Relaxed structures from a DFT study of Er on Bi's site in SrBi2Ta2O9 (Cmc21)

They can include metastable forms and reference structures, such as a clean host or a free molecule. Learned potentials proposed many of the starting structures, and made any amorphous part.

A periodic cell (Bi35ErO162Sr18Ta36, charge +3, atomic moments summing to 0.9 μB), relaxed in r2SCAN:
252
Lattice="12.5713 8.3291 0 12.5713 -8.3291 0 0 0 -16.6749" pbc="T T T"
O 6.154 2.473 -16.461
Bi 7.734 4.619 -16.351
Bi 7.461 -1.232 -16.267
Bi 17.57 -1.218 -16.278
Er 4.51 0.825 -16.29
Bi 20.101 1.513 -16.311
Bi 17.642 4.247 -16.285
O 2.238 0.21 -15.667
O 14.73 -2.701 -15.556
O 10.426 -2.715 -15.516
O 23.042 0.07 -15.517
O 10.436 2.838 -15.526
O 14.688 2.865 -15.538
O 10.867 -5.513 -15.396
O 14.227 -5.47 -15.378
O 10.87 0.038 -15.398
O 14.266 0.049 -15.394
O 10.88 5.592 -15.415
O 14.346 5.646 -15.375
O 6.298 -2.762 -15.071
O 18.846 -2.736 -15.125
O 6.125 0.016 -15.1
O 18.864 0.062 -15.092
O 18.826 2.822 -15.114
O 3.954 1.714 -14.306
O 12.607 -7.227 -14.109
O 12.563 -1.654 -14.099
O 8.6 -1.002 -14.105
O 16.522 -1.032 -14.113
O 21.188 1.733 -14.119
O 12.571 3.929 -14.114
O 8.632 4.572 -14.147
Ta 14.663 -6.931 -14.011
Sr 12.554 -4.162 -13.998
Ta 10.468 -1.391 -14.02
Ta 14.666 -1.396 -14.025
Sr 12.566 1.384 -13.994
Ta 23.031 1.392 -14.009
Ta 14.678 4.147 -13.996
Ta 10.481 4.161 -14.014
O 16.534 4.477 -14.047
Sr 12.556 6.916 -13.959
Bi 7.533 -4.367 -13.511
Bi 4.996 -1.658 -13.464
Bi 20.074 -1.567 -13.484
Bi 7.546 1.079 -13.451
Bi 17.58 1.194 -13.5
Bi 17.477 -4.302 -13.332
O 14.691 -2.888 -12.772
O 2.149 -0.133 -12.806
O 10.464 2.69 -12.751
O 10.454 -2.868 -12.737
O 23.032 -0.089 -12.741
O 14.651 2.664 -12.75
O 10.887 -5.621 -12.626
O 14.322 -5.637 -12.617
O 10.868 -0.072 -12.633
O 14.269 -0.082 -12.618
O 10.866 5.486 -12.623
O 14.265 5.469 -12.613
O 6.256 2.644 -12.426
O 6.312 -2.916 -12.285
O 18.774 -2.864 -12.295
O 6.256 -0.163 -12.283
O 18.848 -0.104 -12.298
O 18.835 2.652 -12.326
O 16.524 -4.492 -11.38
O 8.605 0.991 -11.441
O 8.613 -4.567 -11.33
O 12.596 -3.935 -11.325
O 3.941 -1.807 -11.308
O 21.177 -1.789 -11.334
O 16.509 1.006 -11.317
O 12.54 1.602 -11.305
O 12.57 7.171 -11.315
Sr 12.566 -6.971 -11.204
Ta 10.445 -4.196 -11.234
Ta 14.611 -4.165 -11.215
Sr 12.546 -1.397 -11.211
Ta 10.473 1.363 -11.24
Ta 14.66 1.353 -11.229
Sr 12.562 4.139 -11.205
Ta 10.461 6.912 -11.233
Ta 14.661 6.912 -11.234
Bi 7.525 -1.293 -10.701
Bi 17.573 -1.227 -10.704
Bi 5.034 1.496 -10.685
Bi 20.098 1.519 -10.738
Bi 7.549 4.337 -10.688
Bi 17.581 4.285 -10.72
O 10.454 -2.724 -9.961
O 14.684 -2.689 -9.975
O 2.112 0.091 -10.004
O 23.023 0.06 -9.961
O 10.42 2.833 -9.969
O 14.659 2.846 -9.973
O 10.88 -5.514 -9.853
O 10.862 5.589 -9.85
O 14.291 -5.497 -9.841
O 10.82 0.035 -9.85
O 14.25 0.043 -9.837
O 14.262 5.602 -9.836
O 6.281 -2.725 -9.529
O 18.825 -2.699 -9.524
O 6.265 0.058 -9.53
O 18.864 0.073 -9.527
O 6.3 2.841 -9.544
O 18.834 2.834 -9.541
O 3.952 1.73 -8.565
O 21.189 1.762 -8.558
O 8.604 4.532 -8.585
O 12.573 -7.193 -8.533
O 12.554 -1.641 -8.528
O 8.599 -1.037 -8.516
O 16.502 -1.01 -8.53
Ta 2.093 1.377 -8.451
Ta 23.033 1.387 -8.455
O 12.546 3.905 -8.533
Ta 10.464 4.163 -8.452
Ta 14.655 4.163 -8.453
O 16.51 4.517 -8.54
Sr 12.551 -4.171 -8.415
Ta 10.454 -1.392 -8.446
Ta 14.653 -1.381 -8.445
Sr 12.546 1.383 -8.431
Sr 12.555 6.936 -8.427
Bi 7.546 -4.368 -7.968
Bi 4.995 -1.595 -7.951
Bi 17.591 1.214 -7.968
Bi 17.593 -4.365 -7.931
Bi 20.098 -1.58 -7.944
Bi 7.536 1.186 -7.923
O 10.444 -2.87 -7.177
O 14.669 -2.879 -7.197
O 2.111 -0.116 -7.211
O 23.019 -0.089 -7.177
O 10.432 2.686 -7.181
O 14.664 2.676 -7.19
O 10.858 -5.616 -7.067
O 14.273 -5.626 -7.066
O 10.854 -0.064 -7.063
O 14.247 -0.071 -7.055
O 10.848 5.489 -7.069
O 14.251 5.476 -7.06
O 6.307 -2.875 -6.757
O 18.824 -2.888 -6.757
O 6.254 -0.128 -6.754
O 18.857 -0.099 -6.761
O 18.835 2.673 -6.765
O 6.28 2.651 -6.722
O 8.602 -4.57 -5.775
O 3.939 -1.806 -5.778
O 8.606 0.988 -5.758
O 16.504 0.992 -5.766
Sr 12.55 -6.963 -5.66
O 16.509 -4.565 -5.746
Ta 10.448 -4.19 -5.671
Ta 14.654 -4.185 -5.678
O 12.552 -3.937 -5.737
O 21.175 -1.813 -5.741
Sr 12.55 -1.411 -5.652
Ta 10.458 1.365 -5.669
Ta 14.65 1.358 -5.682
O 12.555 1.618 -5.744
Sr 12.557 4.148 -5.652
Ta 10.451 6.912 -5.668
Ta 14.664 6.915 -5.676
O 12.563 7.172 -5.732
Bi 7.511 -1.276 -5.267
Bi 17.558 -1.204 -5.234
Bi 20.107 1.553 -5.179
Bi 17.595 4.29 -5.202
Bi 5.011 1.575 -5.116
Bi 7.509 4.32 -5.143
O 10.405 -2.705 -4.396
O 14.674 -2.698 -4.417
O 2.133 0.088 -4.433
O 22.983 0.056 -4.395
O 10.463 2.844 -4.389
O 14.67 2.848 -4.409
O 10.839 -5.514 -4.283
O 14.257 -5.502 -4.287
O 10.856 0.038 -4.281
O 14.25 0.043 -4.28
O 10.879 5.588 -4.285
O 14.273 5.604 -4.269
O 6.304 -2.721 -4.007
O 18.786 -2.675 -4.005
O 6.272 0.025 -3.996
O 18.85 0.057 -3.986
O 18.826 2.836 -3.978
O 6.237 2.887 -3.876
O 12.539 -7.206 -3.011
O 12.542 -1.656 -2.962
O 16.512 -1.017 -2.989
O 21.166 1.755 -2.969
O 16.529 4.516 -3.016
O 8.621 4.575 -3.001
Ta 14.624 -6.933 -2.905
Sr 12.546 -4.173 -2.877
Ta 10.497 -1.39 -2.884
Ta 14.67 -1.383 -2.897
O 8.61 -0.939 -2.9
Sr 12.563 1.401 -2.875
Ta 23.023 1.392 -2.899
O 3.917 1.801 -2.893
O 12.585 3.943 -2.923
Ta 14.677 4.145 -2.917
Ta 10.455 4.174 -2.893
Sr 12.565 6.936 -2.902
Bi 5.018 -1.61 -2.486
Bi 20.025 -1.519 -2.524
Bi 7.522 -4.365 -2.392
Bi 17.441 -4.28 -2.431
Bi 7.6 0.991 -2.426
Bi 17.563 1.2 -2.398
O 14.706 -2.889 -1.654
O 2.057 -0.093 -1.668
O 10.423 -2.866 -1.622
O 23.038 -0.088 -1.609
O 10.443 2.694 -1.62
O 14.695 2.677 -1.632
O 10.858 -5.62 -1.506
O 14.169 -5.634 -1.516
O 10.907 -0.06 -1.511
O 14.258 -0.073 -1.502
O 10.872 5.503 -1.492
O 14.361 5.492 -1.474
O 18.831 -2.889 -1.26
O 6.255 -2.866 -1.206
O 18.849 -0.098 -1.215
O 6.142 -0.045 -1.212
O 18.798 2.69 -1.176
O 6.438 2.777 -1.071
O 16.44 -4.764 -0.361
O 8.64 0.899 -0.264
O 8.606 -4.579 -0.214
O 12.554 -3.918 -0.196
O 3.994 -1.394 -0.16
O 16.512 0.98 -0.207
O 12.569 1.623 -0.182
Sr 12.55 -6.942 -0.086
Ta 10.452 -4.193 -0.116
Ta 14.65 -4.215 -0.126
O 21.189 -1.762 -0.134
Sr 12.57 -1.411 -0.089
Ta 10.467 1.357 -0.119
Ta 14.659 1.363 -0.116
Sr 12.577 4.13 -0.098
Ta 10.51 6.937 -0.114
Ta 14.646 6.906 -0.134
O 12.593 7.187 -0.141

A periodic cell (Bi15ErO72Sr8Ta16, charge +4), relaxed in r2SCAN with forces of up to 0.17 eV/Å left:
112
Lattice="0 0 -11.1166 0 11.1055 -5.5583 12.5713 -2.7764 0" pbc="T T T"
O 10.483 8.386 -15.508
O 1.691 8.395 -15.422
O 6.168 8.847 -15.178
O 0.082 6.687 -14.09
O 3.971 7.674 -14.091
Ta 10.46 4.174 -13.996
O 8.619 4.53 -13.997
Sr 12.532 6.94 -14.021
Ta 2.051 6.987 -14.007
Bi 5.014 4.034 -13.534
Bi 7.652 6.663 -13.427
Bi 5.096 9.453 -13.375
O 2.252 5.47 -12.78
O 10.421 8.26 -12.752
O 10.53 2.698 -12.721
O 1.682 2.706 -12.638
O 10.918 5.51 -12.642
O 1.67 8.254 -12.609
O 6.29 2.712 -12.356
O 6.28 5.446 -12.261
O 6.357 8.17 -12.292
O 3.979 9.431 -11.573
O 3.943 3.565 -11.383
Sr 12.561 -1.407 -11.255
O 8.646 0.947 -11.322
O 0.079 4.391 -11.28
O 8.635 6.501 -11.318
Ta 2.037 9.74 -11.26
O 0.038 9.995 -11.3
Ta 10.483 1.357 -11.228
Ta 2.112 4.161 -11.248
Sr 0.007 6.92 -11.2
Ta 10.467 6.937 -11.243
Bi 7.663 -1.344 -11.04
Er 5.012 1.684 -10.897
Bi 7.539 4.21 -10.711
Bi 5.06 7.004 -10.709
O 2.072 0.128 -10.072
O 10.471 2.822 -9.953
O 2.246 5.641 -9.995
O 10.431 8.392 -9.959
O 10.92 0.018 -9.863
O 10.897 5.598 -9.87
O 1.816 8.406 -9.871
O 1.801 2.834 -9.819
O 6.296 2.762 -9.545
O 6.237 5.543 -9.516
O 6.296 8.369 -9.538
O 4.711 0.162 -9.126
O 8.559 -0.97 -8.696
O 4.066 1.354 -8.618
O 0.05 6.699 -8.586
Ta 10.36 -1.354 -8.484
O 0.022 1.155 -8.514
Ta 1.932 1.353 -8.478
Ta 10.49 4.187 -8.475
O 8.632 4.533 -8.546
Ta 2.116 6.947 -8.453
O 3.989 7.378 -8.466
Sr 0.018 4.178 -8.435
Sr 0.007 9.72 -8.448
Bi 5.129 4.006 -7.968
Bi 7.6 6.72 -7.968
Bi 4.946 9.47 -7.948
Bi 7.633 1.285 -7.783
O 2.077 -0.156 -7.297
O 10.509 2.714 -7.187
O 2.135 5.447 -7.21
O 10.494 8.262 -7.174
O 10.832 -0.054 -7.1
O 1.86 2.683 -7.079
O 10.88 5.501 -7.085
O 1.665 8.255 -7.088
O 6.296 -0.159 -6.827
O 6.266 5.465 -6.789
O 6.367 2.708 -6.712
O 6.363 8.279 -6.741
O 3.904 9.269 -5.879
O 8.62 1.085 -5.836
O 0.017 4.357 -5.751
O 8.616 6.618 -5.828
O 12.563 7.16 -5.766
Ta 10.523 1.396 -5.682
O 4.017 3.786 -5.709
Ta 2.186 4.17 -5.666
Sr 0.006 6.92 -5.675
Ta 10.487 6.917 -5.683
Ta 2.057 9.706 -5.703
Sr 12.561 -1.343 -5.65
Bi 7.499 4.394 -5.168
Bi 4.99 1.606 -5.087
Bi 4.983 7.248 -5.129
Bi 7.551 -1.251 -5.028
O 2.184 0.122 -4.479
O 10.495 2.836 -4.376
O 2.236 5.679 -4.425
O 10.801 0.035 -4.307
O 1.729 2.851 -4.297
O 10.849 5.566 -4.297
O 6.302 2.919 -3.957
O 6.29 5.771 -3.963
O 6.274 0.105 -3.923
O 0.006 1.149 -3.02
O 3.969 1.798 -2.959
Ta 10.48 -1.381 -2.893
O 8.589 -1.071 -2.885
Ta 2.093 1.414 -2.909
Sr 0.004 4.155 -2.89
Bi 7.505 1.253 -2.354
O 2.117 -0.111 -1.701
O 10.898 -0.045 -1.527
O 6.215 -0.01 -0.946

A periodic cell (Bi15ErO72Sr8Ta16, charge +4), relaxed in HSE06 with forces of up to 0.11 eV/Å left:
112
Lattice="0 0 -11.1166 0 11.1055 -5.5583 12.5713 -2.7764 0" pbc="T T T"
O 10.487 8.36 -15.479
O 1.767 8.397 -15.386
O 6.311 8.376 -15.053
O 8.669 4.536 -14.191
O 3.964 7.292 -14.096
Ta 10.5 4.183 -14.001
O 0.054 6.704 -14.03
Ta 2.12 6.936 -13.952
Sr 0 9.708 -13.977
Bi 5.059 4.189 -13.736
Bi 7.549 6.872 -13.55
Bi 5.036 9.514 -13.416
O 10.496 2.731 -12.687
O 2.269 5.438 -12.72
O 10.441 8.301 -12.693
O 1.703 2.739 -12.626
O 10.852 5.529 -12.638
O 1.728 8.276 -12.6
O 6.337 5.483 -12.435
O 6.346 8.247 -12.283
O 6.052 2.827 -12.223
O 3.928 2.951 -11.438
O 8.623 0.996 -11.274
O 0.108 4.478 -11.285
O 8.64 6.515 -11.302
O 12.526 7.182 -11.288
O 3.965 9.388 -11.28
Sr 0.002 1.355 -11.206
Ta 10.418 1.378 -11.214
Ta 1.942 4.146 -11.22
Sr 12.54 4.221 -11.212
Ta 10.548 6.978 -11.213
Ta 2.128 9.713 -11.222
O 5.288 3.033 -11.035
Bi 7.692 4.668 -10.81
Er 4.474 0.758 -10.698
Bi 7.495 -1.192 -10.624
Bi 5.009 7.136 -10.642
O 2.24 0.169 -10.061
O 2.3 5.587 -9.978
O 10.929 0.049 -9.871
O 10.54 2.826 -9.921
O 10.886 5.6 -9.856
O 1.717 8.38 -9.863
O 10.404 8.4 -9.9
O 1.672 2.854 -9.819
O 6.313 5.673 -9.579
O 6.195 0.054 -9.494
O 6.294 8.447 -9.527
O 3.94 1.668 -8.665
O 8.665 -0.982 -8.572
O 8.665 4.558 -8.58
O 3.967 7.344 -8.583
Ta 10.517 -1.369 -8.462
O 0.021 1.116 -8.537
O 0.086 6.714 -8.543
Ta 2.104 6.925 -8.479
Ta 2.1 1.411 -8.424
Sr 12.552 1.413 -8.404
Ta 10.484 4.197 -8.45
Sr 0.03 9.734 -8.439
Bi 7.562 1.123 -7.86
Bi 7.491 6.769 -7.883
Bi 4.984 9.488 -7.943
Bi 4.926 4.016 -7.68
O 2.089 -0.105 -7.204
O 2.151 5.479 -7.195
O 10.903 -0.027 -7.089
O 1.76 2.723 -7.059
O 10.527 2.752 -7.145
O 10.927 5.535 -7.082
O 1.812 8.287 -7.059
O 10.489 8.296 -7.126
O 6.278 2.647 -6.841
O 6.232 8.225 -6.751
O 6.34 -0.17 -6.717
O 6.232 5.466 -6.721
O 8.645 1.049 -5.85
O 3.956 3.85 -5.782
O 0.043 4.405 -5.765
Sr 0.011 1.399 -5.654
Ta 10.482 1.38 -5.679
O 8.646 6.517 -5.743
Ta 10.474 6.914 -5.664
O 3.983 9.641 -5.702
Ta 2.039 9.669 -5.671
O 0.058 9.966 -5.716
Ta 2.041 4.186 -5.645
Sr 0.01 6.932 -5.649
Bi 7.538 -1.277 -5.162
Bi 5.047 1.515 -5.064
Bi 7.615 4.34 -5.133
Bi 5.02 7.138 -5.119
O 2.036 0.082 -4.414
O 10.538 2.808 -4.364
O 2.114 5.638 -4.388
O 10.862 0.039 -4.312
O 1.702 2.847 -4.293
O 10.926 5.574 -4.311
O 6.332 0.092 -3.982
O 6.258 2.947 -3.96
O 6.278 5.651 -4.004
O 3.927 1.727 -3.096
O 12.542 -1.597 -2.961
Ta 10.519 -1.354 -2.856
Ta 2.098 1.404 -2.9
Sr 12.545 1.41 -2.907
O 8.652 -0.862 -2.843
Bi 7.55 1.004 -2.335
O 2.124 -0.039 -1.634
O 10.93 0.012 -1.492
O 6.154 -0.07 -1.157

A periodic cell (Bi15ErO72Sr8Ta16, charge +3, net moment 1 μB), relaxed in HSE06 with forces of up to 0.16 eV/Å left:
112
Lattice="0 0 -11.1166 0 11.1055 -5.5583 12.5713 -2.7764 0" pbc="T T T"
O 10.47 8.392 -15.499
O 1.792 8.434 -15.388
O 6.296 8.352 -15.035
O 8.652 4.55 -14.185
O 0.006 6.738 -14.098
Ta 10.5 4.186 -14.01
Sr 12.557 6.944 -13.984
Ta 2.1 6.963 -13.975
O 3.953 7.25 -14.05
Bi 7.493 6.809 -13.562
Bi 4.876 4.092 -13.452
Bi 5.009 9.482 -13.425
O 2.11 5.454 -12.779
O 10.466 2.725 -12.731
O 10.463 8.288 -12.724
O 1.606 2.713 -12.645
O 10.848 5.521 -12.639
O 1.696 8.284 -12.612
O 6.307 5.41 -12.381
O 6.313 8.207 -12.277
O 6.411 2.776 -12.081
O 3.86 3.635 -11.492
O 8.69 0.902 -11.367
O 0.005 4.435 -11.314
O 8.639 6.562 -11.286
O 12.544 7.207 -11.292
O 3.945 9.348 -11.3
Sr 12.563 -1.396 -11.193
Ta 10.502 1.389 -11.222
Ta 2.06 4.131 -11.236
Sr 12.567 4.174 -11.211
Ta 10.546 6.982 -11.224
Ta 2.123 9.727 -11.228
O 6.163 2.506 -10.833
Bi 7.794 4.664 -10.753
Er 4.499 0.827 -10.707
Bi 7.481 -1.198 -10.627
Bi 5.013 7.063 -10.634
O 2.238 0.216 -10.096
O 2.151 5.647 -10.004
O 10.909 0.047 -9.857
O 10.482 2.845 -9.937
O 10.879 5.599 -9.873
O 10.406 8.406 -9.936
O 1.669 2.868 -9.835
O 1.706 8.413 -9.85
O 6.337 5.635 -9.57
O 6.139 0.002 -9.51
O 6.281 8.409 -9.534
O 3.935 1.708 -8.706
O 8.645 -0.978 -8.556
O 8.67 4.602 -8.553
O 3.957 7.295 -8.586
Ta 10.497 -1.358 -8.464
O 0.027 1.125 -8.548
O 0.039 6.749 -8.53
Ta 2.098 6.941 -8.491
Ta 2.09 1.421 -8.439
Sr 12.568 1.429 -8.443
Ta 10.503 4.202 -8.441
Sr 0.009 9.731 -8.44
Bi 5.013 9.521 -7.928
Bi 7.517 1.119 -7.843
Bi 7.493 6.754 -7.844
Bi 4.926 4.001 -7.698
O 2.11 -0.105 -7.238
O 10.523 2.746 -7.169
O 2.111 5.479 -7.222
O 10.522 8.28 -7.158
O 10.907 -0.026 -7.094
O 1.755 2.73 -7.073
O 10.915 5.544 -7.074
O 1.807 8.294 -7.056
O 6.23 2.619 -6.787
O 6.307 -0.196 -6.721
O 6.196 5.478 -6.71
O 6.224 8.239 -6.724
O 8.635 1.051 -5.885
O 3.943 3.888 -5.808
O 0.029 4.407 -5.767
O 8.632 6.567 -5.76
O 3.976 9.742 -5.757
Sr 0.008 1.411 -5.671
Ta 10.476 1.386 -5.689
Ta 2.035 4.207 -5.66
Ta 10.454 6.93 -5.664
Sr 0 6.95 -5.653
Ta 2.035 9.7 -5.689
O 0.055 9.977 -5.696
Bi 7.497 -1.344 -5.193
Bi 5.042 7.067 -5.115
Bi 5.049 1.526 -4.975
Bi 7.538 4.277 -5.019
O 2.115 0.121 -4.449
O 10.492 2.83 -4.399
O 2.094 5.675 -4.428
O 10.84 0.056 -4.32
O 1.732 2.867 -4.299
O 10.893 5.602 -4.316
O 6.331 0.05 -3.986
O 6.266 5.672 -3.994
O 6.237 2.912 -3.868
O 12.545 -1.616 -3.052
Ta 10.535 -1.367 -2.874
O 8.644 -0.945 -2.87
Ta 2.063 1.419 -2.898
Sr 12.552 1.431 -2.878
O 3.929 1.772 -2.908
Bi 7.683 0.945 -2.361
O 2.039 -0.057 -1.682
O 10.932 -0.024 -1.533
O 6.195 -0.047 -1.199

A periodic cell (Bi15ErO72Sr8Ta16, charge +2), relaxed in HSE06 with forces of up to 0.15 eV/Å left:
112
Lattice="0 0 -11.1166 0 11.1055 -5.5583 12.5713 -2.7764 0" pbc="T T T"
O 10.49 8.392 -15.547
O 1.664 8.364 -15.423
O 6.403 8.393 -15.102
O 8.647 4.508 -14.079
O 0.009 6.703 -14.077
O 3.928 7.337 -14.145
Ta 10.495 4.185 -13.987
Ta 2.072 6.956 -14.013
Sr 0 9.735 -13.995
Bi 5.054 4.09 -13.505
Bi 7.555 6.77 -13.405
Bi 4.974 9.521 -13.335
O 10.507 2.699 -12.753
O 10.459 8.248 -12.757
O 2.129 5.483 -12.738
O 1.658 2.726 -12.645
O 10.88 5.516 -12.632
O 1.694 8.283 -12.649
O 6.297 2.779 -12.325
O 6.26 5.497 -12.255
O 6.241 8.177 -12.3
O 8.658 1.02 -11.428
O 3.889 3.676 -11.352
O 3.929 9.362 -11.423
O 0.021 4.419 -11.304
O 8.64 6.597 -11.303
O 0.024 9.975 -11.323
Sr 12.564 -1.41 -11.213
Ta 10.482 1.372 -11.236
Ta 2.051 4.162 -11.235
Sr 0.001 6.939 -11.228
Ta 10.473 6.941 -11.224
Ta 2.051 9.722 -11.237
Er 4.963 1.814 -10.758
Bi 7.821 -1.623 -10.698
O 6.224 -0.096 -10.741
Bi 5.065 7.039 -10.73
Bi 7.569 4.312 -10.624
O 2.055 0.056 -9.989
O 10.458 2.847 -9.978
O 10.49 8.406 -9.97
O 10.873 0.048 -9.873
O 1.669 2.809 -9.867
O 2.152 5.608 -9.948
O 10.898 5.601 -9.87
O 1.721 8.37 -9.876
O 6.319 2.92 -9.491
O 6.279 5.642 -9.508
O 6.244 8.403 -9.545
O 8.619 -1.103 -8.729
O 3.945 1.665 -8.741
O 8.653 4.56 -8.564
O 0.01 6.685 -8.561
O 12.538 -1.616 -8.525
Ta 10.509 -1.384 -8.452
Ta 2.12 1.4 -8.482
Ta 10.494 4.17 -8.467
Sr 12.564 6.955 -8.453
O 3.915 7.374 -8.459
Sr 0.003 4.154 -8.436
Ta 2.056 6.939 -8.446
Bi 5.14 4.016 -7.906
Bi 7.567 6.766 -7.896
Bi 4.873 9.344 -7.909
Bi 7.617 1.281 -7.68
O 2.102 -0.068 -7.214
O 10.469 2.705 -7.206
O 2.086 5.483 -7.169
O 10.493 8.254 -7.198
O 10.785 -0.055 -7.091
O 1.762 2.729 -7.1
O 10.874 5.493 -7.085
O 1.633 8.28 -7.102
O 6.288 -0.106 -6.815
O 6.336 5.449 -6.755
O 6.29 8.249 -6.769
O 6.348 2.706 -6.695
O 8.62 1.125 -5.799
O 12.532 1.592 -5.791
O 8.632 6.66 -5.775
O 12.562 7.172 -5.777
O 3.87 9.226 -5.82
Sr 0.003 1.397 -5.676
Ta 10.536 1.405 -5.656
O 3.958 3.803 -5.686
Ta 2.142 4.142 -5.672
Sr 0.003 6.914 -5.653
Ta 10.509 6.91 -5.681
Ta 2.048 9.687 -5.682
Bi 7.556 4.351 -5.074
Bi 5.04 7.131 -5.073
Bi 7.512 -1.215 -4.955
Bi 5.005 1.58 -4.999
O 2.132 0.066 -4.412
O 10.498 2.853 -4.401
O 2.062 5.606 -4.398
O 10.836 0.047 -4.309
O 1.671 2.814 -4.324
O 10.87 5.589 -4.305
O 6.275 0.134 -3.867
O 6.29 2.919 -3.938
O 6.29 5.639 -3.917
O 8.632 -1.056 -2.972
O 0.007 1.141 -3.005
O 3.912 1.812 -3
Ta 10.493 -1.379 -2.886
Ta 2.061 1.407 -2.893
Sr 0.006 4.181 -2.885
Bi 7.546 1.348 -2.263
O 2.115 -0.069 -1.633
O 10.907 -0.053 -1.528
O 6.002 0.109 -1.034

A periodic cell (Bi15ErO72Sr8Ta16), relaxed in HSE06:
112
Lattice="0 0 -11.1166 0 11.1055 -5.5583 12.5713 -2.7764 0" pbc="T T T"
O 10.507 8.366 -15.52
O 1.67 8.346 -15.435
O 6.263 8.464 -15.098
O 3.914 7.31 -14.166
O 8.659 4.533 -14.15
O 0.011 6.678 -14.062
Ta 10.494 4.171 -14.016
Ta 2.08 6.933 -14.013
Sr 0.007 9.727 -14.005
Bi 5.03 3.998 -13.462
Bi 5.038 9.58 -13.462
Bi 7.521 6.781 -13.446
O 1.641 2.717 -12.656
O 10.463 2.7 -12.744
O 2.152 5.461 -12.735
O 10.468 8.251 -12.746
O 10.883 5.499 -12.647
O 1.699 8.271 -12.649
O 6.267 2.694 -12.336
O 6.287 5.447 -12.322
O 6.261 8.217 -12.339
O 8.64 1.02 -11.325
O 3.882 3.563 -11.335
O 0.007 4.412 -11.329
O 8.655 6.574 -11.333
O 3.924 9.334 -11.334
O 0.01 9.965 -11.341
Sr 12.554 -1.42 -11.231
Ta 10.485 1.372 -11.24
Ta 2.076 4.118 -11.243
Sr 0.004 6.921 -11.231
Ta 10.495 6.931 -11.241
Ta 2.086 9.707 -11.248
Er 5.136 1.638 -10.699
Bi 7.573 4.393 -10.656
Bi 5.024 7.174 -10.684
Bi 7.513 -1.164 -10.639
O 2.037 0.035 -9.978
O 10.48 2.827 -9.959
O 2.139 5.579 -9.963
O 10.485 8.38 -9.957
O 10.89 0.028 -9.876
O 1.621 2.802 -9.873
O 10.912 5.585 -9.881
O 1.686 8.353 -9.883
O 6.273 0.123 -9.498
O 6.358 2.973 -9.488
O 6.305 5.718 -9.544
O 6.256 8.492 -9.549
O 3.908 1.72 -8.776
O 8.653 -1.048 -8.604
O 8.682 4.591 -8.582
O 0.012 6.674 -8.552
O 3.918 7.336 -8.567
Ta 10.495 -1.389 -8.463
O 0 1.135 -8.507
Ta 2.095 1.393 -8.487
Ta 10.504 4.174 -8.463
Ta 2.087 6.938 -8.471
Sr 0.006 9.723 -8.459
Sr 12.568 1.384 -8.439
Bi 7.514 1.225 -7.895
Bi 5.097 4.016 -7.95
Bi 7.545 6.799 -7.901
Bi 5.01 9.554 -7.881
O 2.138 -0.077 -7.2
O 10.472 2.708 -7.186
O 2.103 5.481 -7.181
O 10.461 8.249 -7.185
O 10.859 -0.056 -7.091
O 1.744 2.715 -7.1
O 10.908 5.492 -7.089
O 1.684 8.268 -7.097
O 6.237 2.632 -6.772
O 6.326 5.425 -6.801
O 6.267 8.236 -6.775
O 6.289 -0.116 -6.75
O 8.645 1.026 -5.771
O 12.569 1.594 -5.786
O 8.659 6.537 -5.787
O 12.567 7.168 -5.795
O 3.913 9.347 -5.769
Sr 0.002 1.382 -5.679
Ta 10.486 1.372 -5.682
O 3.932 3.79 -5.737
Ta 2.102 4.143 -5.685
Sr 0.007 6.896 -5.671
Ta 10.501 6.914 -5.686
Ta 2.061 9.683 -5.688
Bi 7.537 -1.167 -5.095
Bi 5.011 1.609 -5.106
Bi 7.551 4.377 -5.112
Bi 5.014 7.15 -5.106
O 2.088 0.051 -4.402
O 10.51 2.825 -4.398
O 2.067 5.594 -4.397
O 10.875 0.025 -4.313
O 1.677 2.798 -4.321
O 10.908 5.574 -4.316
O 6.291 0.15 -3.959
O 6.258 2.924 -3.975
O 6.302 5.695 -3.993
O 12.562 -1.649 -2.974
O 8.638 -1.026 -2.996
O 3.906 1.779 -2.984
Ta 10.478 -1.383 -2.898
Ta 2.067 1.395 -2.903
Sr 12.562 1.388 -2.898
Bi 7.491 1.238 -2.317
O 2.114 -0.074 -1.627
O 10.876 -0.053 -1.528
O 6.163 -0.004 -1.135
